At the DFT-r2SCAN level, PdSbSe (P213) shows an enthalpy of formation of -0.44 eV/atom.
At the DFT-r2SCAN level, RbTl2NbO4 (Imm2) shows an enthalpy of formation of -1.93 eV/atom.
According to DFT-r2SCAN, LiNbO3-type magnesium titanium trioxide (R3c) has an enthalpy of formation of -3.24 eV/atom. Experiment gives MgTiO3 (geikielite, rhombohedral, R-3) a formation enthalpy of -1573 kJ/mol (298 K).
According to DFT-r2SCAN, V8Ni (I4/mmm) has an enthalpy of formation of -0.07 eV/atom.
At the r²SCAN0 level, AgCd2F5 (Cmcm) shows an enthalpy of formation of -2.17 eV/atom.
According to HSE06+D3, InSiS3 (R-3) has an enthalpy of formation of -0.71 eV/atom.
According to PBE0, SrCu2O2 (I41/amd) has an enthalpy of formation of -1.46 eV/atom.
At the r²SCAN+rVV10 level, YPdAg (Cmcm) shows an enthalpy of formation of -0.63 eV/atom.
At the DFT-r2SCAN level, CdSi2O5 (Pbam) shows an enthalpy of formation of -2.46 eV/atom.
According to DFT-r2SCAN, LiRhBi2 (P-3m1) has an enthalpy of formation of -0.32 eV/atom.
At the DFT-r2SCAN level, Ca3IrO6 (P21/c) shows an enthalpy of formation of -2.36 eV/atom.
At the DFT-r2SCAN level, NiRh2Te2 (Ibam) shows an enthalpy of formation of -0.28 eV/atom.
According to DFT-r2SCAN, In2GeTe (I-42d) has an enthalpy of formation of -0.25 eV/atom.
At the r²SCAN+rVV10 level, PdSnAs (P21/c) shows an enthalpy of formation of -0.36 eV/atom.
At the DFT-r2SCAN level, Mn8Rh (I4/mmm) shows an enthalpy of formation of -0.12 eV/atom.
According to r²SCAN+rVV10, Y4CuTe8 (Pc) has an enthalpy of formation of -1.29 eV/atom.
According to r²SCANh, AgAlSnS4 (Imma) has an enthalpy of formation of -0.73 eV/atom.
According to r²SCAN+rVV10, TaVC (P3m1) has an enthalpy of formation of -0.59 eV/atom.
According to DFT-r2SCAN, Zr6C5 (C2/m) has an enthalpy of formation of -0.97 eV/atom.
At the r²SCAN+rVV10 level, LiSi2P3 (Cmc21) shows an enthalpy of formation of -0.37 eV/atom.
At the DFT-HSE06 level, rutile palladium difluoride (P42/mnm) shows an enthalpy of formation of -1.39 eV/atom. In the lab, it shows a formation enthalpy of -495 kJ/mol (at 298 K, by solution calorimetry).
At the DFT-r2SCAN level, Nd2Co2Al (Immm) shows an enthalpy of formation of -0.16 eV/atom.
At the HSE06+D3 level, ZnIn2SnSb4 (I-42m) shows an enthalpy of formation of -0.08 eV/atom.
According to r²SCAN+rVV10, InTeS2 (R-3m) has an enthalpy of formation of -0.40 eV/atom.